When Li3TaO4 in P2/c, No. 13 is calculated with evGW0, the calculated bandgap is 7.60 eV. In experiments on Li3TaO4 (alloy, Fm-3m), the band gap is 4.65 eV.
We ran hybrid DFT (HSE06) on Pt3BrCl5 in C2/m, No. 12 and found that its calculated bandgap is 2.81 eV.
When SBr2 in I-42d is calculated with hybrid DFT (HSE06), the calculated bandgap is 2.82 eV.
We ran DD-r2SCANH on Ca2Ti5O12 in P-1, No. 2 and found that its calculated bandgap is 4.38 eV.
When RbPbSb in P63mc, No. 186 is calculated with hybrid DFT (HSE06), the calculated bandgap is 0.64 eV.
When Rb2LuScCl6 in P-3m1, No. 164 is calculated with HSEsol, the calculated bandgap is 0.00 eV.
We ran DFT (PBE) on K2NaYF6 double perovskite and found that its calculated bandgap is 6.28 eV.
We ran DFT (r2SCAN) on CuVO3 in P21/m, No. 11 (no spin) and found that its calculated bandgap is 0.89 eV.
We ran hybrid DFT (HSE06) on K2SeS2 in Cmc21, No. 36 and found that its calculated bandgap is 1.99 eV.
We ran hybrid DFT (HSE06) on Rb2CuAuBr6 in I4/mmm, No. 139 and found that its calculated bandgap is 0.71 eV.
When Ba2VO(AsO4)2 in P21 is calculated with r2SCAN+U, the calculated bandgap is 1.25 eV.
When Bi4O5Se in P2/c, No. 13 is calculated with hybrid DFT (HSE06), the calculated bandgap is 1.52 eV.
When HfS2 in P-3m1, No. 164 is calculated with hybrid DFT (HSE06), the calculated bandgap is 2.07 eV. Measurements on it find a band gap of 2.01 eV (CdI2-type layered hexagonal, single crystal, 300 K, optical absorption).
We ran hybrid DFT (HSE06) on KAuTe in Ibam and found that its calculated bandgap is 2.55 eV.
We ran r2SCAN+U on Fe9V3O16 in P2/m, No. 10 and found that its calculated bandgap is 0.67 eV.
When Nd4N2Se3 in C2/c, No. 15 is calculated with GW (G0W0@r2SCAN) (remark: 4f levels left out), the calculated bandgap is 2.48 eV.